First-principles data

formula & symmetry & case & theory & remark & result & measured \\
\hline
strontium palladium arsenide (Sr3PdAs4) & Immm & +2.4% equibiaxial strain in (001), other strain components zero & GGA-PBEsol & without LO-TO splitting & top zone-centre optical mode 219 cm-1 & - \\
In2O3 & P63/mmc & at 2 GPa & r²SCAN & without LO-TO splitting & top zone-centre optical mode 626 cm-1 & In2O3 (Ia-3): highest zone-centre phonon 636 cm⁻¹ (at 10 K, by Raman spectroscopy, on a single crystal) \\
Mg2Cd3SeTe4 & R3m & - & GGA-PBEsol & - & calculated E_gap 0.59 eV & - \\
SrLu2S2H4 & I4/mmm & -0.5% uniaxial strain along [100] & HSE & without LO-TO splitting & top zone-centre optical mode 1136 cm-1 & - \\
Ca2MgAsSb & Cmc21 & at 4 GPa & GGA-PBEsol & doubtful & ε∞ (isotropic average) 10.62; n_avg (long-wavelength limit, mean over directions) 3.259 & - \\
intermetallic W2IrPt & P4/mmm & - & LDA & - & average volume per atom 14.6 Å3/atom & - \\
yttrium gallium vanadium oxide (YGaV2O8) & I-4 & - & SevenNet-0 (machine-learned potential) & - & lowest zone-center optical phonon frequency (negative if imaginary) -79.31 cm-1 & - \\
Al2S2IBr & Cm & - & r2SCAN+D3(BJ) & - & calculated E_gap 2.29 eV & - \\
cobalt boride (CoB) & Pnma & [001]–[010] shear strain: +1.5% & MACE-MPA-0 (machine-learned potential) & - & lowest zone-center optical phonon frequency (negative if imaginary) 176.0 cm-1 & - \\
SICl & P1 & lattice fixed to that of SeICl & DD-RSH-CAM & - & calculated Eg (direct) 3.261 eV & - \\
LaAuOS & Cmme & - & PBEsol+D3 & - & calculated E_gap 0.79 eV & - \\
strontium palladium germanide (SrPdGe3) & I4mm & under 5 GPa & r²SCAN & - & average volume per atom 19.6 Å3/atom & - \\